Calculated properties

Formula & Symmetry & Case & Theory & Remark & Result & experiment \\
\hline
rutile FeF₂ & - & - & r²SCAN & - & calculated width of the largest electronic gap close to E_F 1.802 eV; calculated gap between the highest occupied and lowest unoccupied levels 1.211 eV & - \\
PbCl2-type BaI₂ & - & Se incorporated on the I sublattice (3-fold site), 12.5% Se-doped & GGA-PBE & - & calculated width of the largest electronic gap close to E_F 2.175 eV; calculated gap between the highest occupied and lowest unoccupied levels 0.725 eV & - \\
Be₄CdS₃Se₂ & Cm, No. 8 & - & HSE06@PBE & - & calculated width of the largest electronic gap close to E_F 3.067 eV; calculated gap between the highest occupied and lowest unoccupied levels 3.067 eV & - \\
ferroelectric NaNO₂ & - & - & HSE06@PBE & - & calculated width of the largest electronic gap close to E_F 4.353 eV; calculated gap between the highest occupied and lowest unoccupied levels 4.353 eV & optical gap 3.14 eV (293 K) \\
Zn₄Cd₄Se₃Te₅ & Pm, No. 6 & - & MS2 & - & calculated width of the largest electronic gap close to E_F 0.844 eV; calculated gap between the highest occupied and lowest unoccupied levels 0.844 eV & - \\
Ga2PAs & R3m & neutral Ga vacancy (next to 1 As and 3 P), 32-atom cell & GGA-PBEsol & - & calculated width of the largest electronic gap close to E_F 0.895 eV; calculated gap between the highest occupied and lowest unoccupied levels 0.000 eV & undoped Ga2PAs (alloy, F-43m): band gap 2.0 eV (300 K) \\
Ge₂TiSiN₄O₂ & P1, No. 1 & C incorporated on the N sublattice (site 2 of 4), 25% C-doped & HSE & doubtful & calculated width of the largest electronic gap close to E_F 2.373 eV & - \\
InScY₂N₄ & I4̄m2, No. 119 & - & r²SCAN & - & calculated width of the largest electronic gap close to E_F 1.219 eV; calculated gap between the highest occupied and lowest unoccupied levels 1.219 eV & - \\
GaScCu₂O₄ & P3̄m1, No. 164 & - & r2SCAN0 & - & calculated width of the largest electronic gap close to E_F 3.377 eV; calculated gap between the highest occupied and lowest unoccupied levels 3.377 eV & - \\
ordered Ba₀.₂₅Sr₀.₇₅F₂ & Pm3̄m, No. 221 & neutral H interstitial, supercell of 24 atoms & HSE06@PBE & - & calculated width of the largest electronic gap close to E_F 5.182 eV; calculated gap between the highest occupied and lowest unoccupied levels 5.182 eV; net μ_spin per cell 1 μB; largest single-site spin moment (m_max) 0.257 μB & - \\
vacancy-ordered double perovskite SnRb₂Br₆ & - & - & HSE06@PBE & doubtful & calculated width of the largest electronic gap close to E_F 2.317 eV & - \\
Ag3AsS3 & R3c & P substituting for As, 1 in 4 & HSE06@PBE & - & calculated width of the largest electronic gap close to E_F 1.717 eV; calculated gap between the highest occupied and lowest unoccupied levels 1.717 eV & undoped Ag3AsS3 (R3c): band gap 2.0 eV (approximate) \\
CuKO & I4/mmm, No. 139 & - & PBE+rVV10L & - & calculated width of the largest electronic gap close to E_F 1.261 eV; calculated gap between the highest occupied and lowest unoccupied levels 1.261 eV & - \\
Ti₂N₂O & Cmc2₁, No. 36 & - & GGA-PBE & - & calculated width of the largest electronic gap close to E_F 2.090 eV; calculated gap between the highest occupied and lowest unoccupied levels 2.090 eV & - \\
alpha-quartz SiO2 & P3121 & neutral Li interstitial, 27-atom cell & PBE+D3(BJ) & - & calculated width of the largest electronic gap close to E_F 5.635 eV; calculated gap between the highest occupied and lowest unoccupied levels 0.000 eV & undoped SiO2 (quartz, P3121): band gap 9.0 eV (approximate) \\
w-BN & P63mc & under -0.75% of biaxial strain in the (0001) plane & HSE03 & - & calculated width of the largest electronic gap close to E_F 6.190 eV; calculated gap between the highest occupied and lowest unoccupied levels 6.190 eV & unstrained BN (phase not stated): band gap 5.9 eV (298 K) \\
CsCl-type RbI & Pm3̄m, No. 221 & - & PBE0@PBE & - & calculated width of the largest electronic gap close to E_F 5.274 eV; calculated gap between the highest occupied and lowest unoccupied levels 5.274 eV & RbI (rocksalt, Fm-3m): band gap 6.1 eV \\
ordered Mg₀.₅Zn₀.₅O & Ima2, No. 46 & neutral vacant O site (next to 1 Mg and 3 Zn), supercell of 32 atoms & r2SCAN+D3(BJ) & - & calculated width of the largest electronic gap close to E_F 1.889 eV; calculated gap between the highest occupied and lowest unoccupied levels 1.889 eV & Mg0.5Zn0.5O (alloy, P63mc): band gap 4.5 eV (film) \\
molybdenite (MoS₂) & P6₃/mmc, No. 194 & neutral Mo-on-S antisite defect, supercell of 24 atoms & HSE & - & calculated width of the largest electronic gap close to E_F 1.097 eV; calculated gap between the highest occupied and lowest unoccupied levels 1.097 eV; net μ_spin per cell 2 μB; largest single-site spin moment (m_max) 2.128 μB & - \\
SnGeSi₄N₈ & Pm, No. 6 & neutral Ge-on-Si antisite defect (site 2 of 4), supercell of 28 atoms & GGA-PBE & - & calculated width of the largest electronic gap close to E_F 2.541 eV; calculated gap between the highest occupied and lowest unoccupied levels 2.541 eV & - \\
NbTaLi₂O₆ & R3, No. 146 & Pd incorporated on the Li sublattice (site 2 of 2), 1 out of 8 & HSEsol & doubtful & calculated width of the largest electronic gap close to E_F 2.057 eV & - \\
HfZrO4 & I41/a & - & r²SCAN & - & calculated width of the largest electronic gap close to E_F 4.838 eV; calculated gap between the highest occupied and lowest unoccupied levels 4.838 eV & - \\
K2Se & I4/mmm & Cl substituting for Se, under +1.5% of biaxial strain in the (001) plane, 1 in 8 & GGA-PBEsol & - & calculated width of the largest electronic gap close to E_F 1.772 eV; calculated gap between the highest occupied and lowest unoccupied levels 0.000 eV & - \\
ZnSiN₂ & P3m1, No. 156 & - & HSE06@PBE & - & calculated width of the largest electronic gap close to E_F 2.088 eV; calculated gap between the highest occupied and lowest unoccupied levels 2.088 eV & - \\